| crystal | symmetry | method | E_form [eV/atom] | experimental value |
|---|---|---|---|---|
| BaLaNbVO6 | I-4, tetragonal | DFT-r2SCAN | -3.2 | - |
| NaLiCuAsS4 | I-4, tetragonal | r2SCAN+rVV10 | -0.7 | - |
| CsAg3Hg2SnAs4Se12 | P-42c, tetragonal | r2SCAN+rVV10 | -0.2 | - |
| ordered Zr0.5Ti0.5Te3 | Pm, monoclinic | r2SCAN+rVV10 | -0.7 | - |
| ThBiSb | P4/nmm, tetragonal | r2SCAN+rVV10 | -0.8 | - |
| Fe2AlSi | Fm-3m | DFT-r2SCAN | -0.2 | - |
| Mg2CdO3 | P-3m1, trigonal | DFT-r2SCAN | -2.4 | - |
| HgGeF6 | R-3, rhombohedral | DFT-r2SCAN | -2.3 | - |
| Rb2HgGe | Cmcm, orthorhombic | DFT-r2SCAN | -0.2 | - |
| AgAl2Si2As5 | C2, monoclinic | DFT-r2SCAN | -0.3 | - |
| Bi2Ge4Se5S2 | Cm, monoclinic | r2SCAN+D4 | -0.3 | - |
| As2S3 | Pnma, orthorhombic | r2SCAN+rVV10 | -0.1 | As2S3 (P21/c): formation enthalpy = -92 kJ/mol (with the value derived for the crystal, at 298 K, by fluorine combustion calorimetry) |
| Mn5Fe3Si16 | Cm, monoclinic | DFT-r2SCAN | -0.2 | - |
| ordered Ga0.5Al0.5N | I-42d, tetragonal | r2SCAN+rVV10 | -1.2 | - |
| ScAsS | P3m1 | DFT-PBEsol | -1.3 | - |
| NaLiCaPd2 | Pnma, orthorhombic | DFT-r2SCAN | -0.3 | - |